DFT results

| Compound | Symmetry | Functional | Remark | Heat of formation [eV atom⁻¹] | measured |
|---|---|---|---|---|---|
| UCo2 | Fd-3m | SevenNet-l3i5 (machine-learned potential) | - | -0.3 | - |
| NbAu | P4/mmm | RPA@r2SCAN | - | -0.1 | - |
| AuPd2Sn2 | Pmma | TM | doubtful: it includes the strain energy of another functional's geometry | -0.5 | - |
| Ru3Ag2Co7 | P3m1 | BEEF-vdW | doubtful: it includes the strain energy of another functional's geometry | 0.3 | - |
| MgAu4P2 | P42/mnm | PBEsol | - | -0.1 | - |
| RbTiBr3 | P63/mmc | LDA | - | -1.8 | - |
| MgPb2Zn3Te6 | P3m1 | SevenNet-l3i5 (machine-learned potential) | - | -0.4 | - |
| TiPtS4 | I41md | HSE06 | doubtful: it includes the strain energy of another functional's geometry | -0.7 | - |
| Sn5S3SeTe | R3m | SevenNet-l3i5 (machine-learned potential) | - | -0.4 | - |
| hafnium(IV) telluride (HfTe2) | P63/mmc | rVV10 | - | -0.6 | - |
| Ag5Ge | R32 | PBEsol | - | 0.0 | - |
| Sc2Zn | I4/mmm | AM05 | - | -0.2 | - |
| HgAlBr4 | P-1 | HSE06+D3(BJ) | doubtful: it includes the strain energy of another functional's geometry | -1.2 | - |
| SrCaAu2Sn2 | P-3m1 | r2SCAN | - | -0.8 | - |
| HfZr2SSe5 | P3m1 | r2SCAN | doubtful: it includes the strain energy of another functional's geometry | -1.6 | - |
| MgAgAlSe3 | Cc | r2SCAN | - | -1.0 | - |
| Y2Ni2In | Immm | PBEsol | - | -0.5 | - |
| Ga5AgSeS7 | R3m | PET-OMat-S (machine-learned potential) | - | -0.5 | - |
| MoZr2N | Immm | PBEsol | - | -0.8 | - |
| Mg3Se2S | Pm | LDA | doubtful: it includes the strain energy of another functional's geometry | -1.3 | - |
| Pd5Cu2Sb | I4/mmm | LDA | doubtful: it includes the strain energy of another functional's geometry | -0.2 | - |
| PtMn7 | P-6m2 | r2SCAN | doubtful: it includes the strain energy of another functional's geometry | 0.4 | - |
| UO3 | P6/mmm | r2SCAN | - | -3.2 | UO3 (γ): formation enthalpy -1223.8 kJ/mol (298.15 K) |
| Mn5Ru | P-62m | r2SCAN | - | 0.4 | - |
| In3Ga2P2Sb3 | R3m | HSE06 | doubtful: it includes the strain energy of another functional's geometry | -0.2 | - |
| As2S2Se | R-3m | SCAN | doubtful: it includes the strain energy of another functional's geometry | -0.1 | - |
| Mn2CoPt2Ni | P4mm | r2SCAN+rVV10 | not the ground state; doubtful: it includes the strain energy of another functional's geometry | -0.4 | - |
| Hg2Cd3S4Te | R3m | LAK | doubtful: it includes the strain energy of another functional's geometry | -0.5 | - |
| Na3OsS4 | I4/mmm | PBEsol | - | -0.4 | - |
| Mg2Pt2Ga | Immm | mBEEF | doubtful: it includes the strain energy of another functional's geometry | -0.9 | - |
| CaMoO4 | P4/nbm | HSE06 | - | -2.5 | CaMoO4 (I41/a): formation enthalpy -1546 kJ/mol (298 K, Kubaschewski's thermochemical tables) |
| P13C2 | R-3m | HSE06 | - | 0.9 | - |